Computed values

GaGePt6 (I-42m), +1.6% biaxial strain in the (001) plane by PBEsol → atomic volume 15 Å3/atom
MgIn2SiN4 (I-42m), +2.4% biaxial strain in the (001) plane by r²SCAN → atomic volume 13 Å3/atom
Cd2PbTe3 (C2/c) by PET-OMAD-S (machine-learned potential) → atomic volume 29 Å3/atom
CdHgSeTe (R3m) by PBE0 → atomic volume 32 Å3/atom
As4Cd5Na2P2Zn3 (Fmm2) by HSE06 → atomic volume 23 Å3/atom
Sr3CaSe4 (Pm-3m) by BLYP → atomic volume 31 Å3/atom
NiPt3 (P63/mmc), at 8 GPa by PBEsol → atomic volume 14 Å3/atom
RuCo2Ni2Si10 (R3m), at 3 GPa by PET-MAD-S 1.6 (machine-learned potential) → atomic volume 13 Å3/atom
zinc(II) oxide (R3m) by HSE06 → atomic volume 12 Å3/atom [experiment: ZnO (P63mc): volume = 11.90 Å³/atom (293 K, diffraction)]
C5H6O2 (P21/c), at 1.5 GPa by PET-OMAD-S+D3(BJ) (machine-learned potential) → atomic volume 8 Å3/atom [experiment: C5H6O2 (P21/c) at ambient pressure: volume = 9.14 Å³/atom (163 K, diffraction)]
InMo6Si (P4/mmm) by MS0 → atomic volume 16 Å3/atom
LiCa2AgCl6 (R3), at 0.5 GPa by vdW-DF → atomic volume 26 Å3/atom
Sc2AlSi2 (Immm) by GAM → atomic volume 16 Å3/atom
C12H30I4N2 (C2/m), at 3 GPa by PBEsol (remark: doubtful: the cell isn't fully relaxed) → atomic volume 9 Å3/atom [experiment: C12H30I4N2 (C2/m) at ambient pressure: volume = 11.72 Å³/atom (295 K, diffraction)]
nickel (Pm-3n) by MS-PBEl → atomic volume 11 Å3/atom [experiment: Ni (Fm-3m): volume = 10.94 Å³/atom (293 K, diffraction)]
InOTi3 (Cmcm), at 9 GPa by PBEsol → atomic volume 14 Å3/atom
211 MAX phase AlCTa2 by PBEsol → atomic volume 14 Å3/atom
Co4MgSc2Zn (Amm2) by PET-OMat-S (machine-learned potential) → atomic volume 14 Å3/atom
CsF6Tc (R-3m), +3% biaxial strain in the (0001) plane by PBEsol (remark: doubtful: two programs disagree under PBEsol) → atomic volume 19 Å3/atom
AgAlGeS4 (P1) by PBEsol (remark: doubtful: it relaxed to a cell whose proportions differ from the given one's by over 8%) → atomic volume 22 Å3/atom
Pb2STe (P4/mmm) by MACE-MPA-0 (machine-learned potential) → atomic volume 32 Å3/atom
AgCaPt4 (F-43m) by PET-OMat-S (machine-learned potential) → atomic volume 18 Å3/atom
AlCu2InO4 (R-3m) by CAM-B3LYP → atomic volume 12 Å3/atom
Mn2Hg5Ga (Pbam) by PBEsol (remark: not the ground state) → atomic volume 20 Å3/atom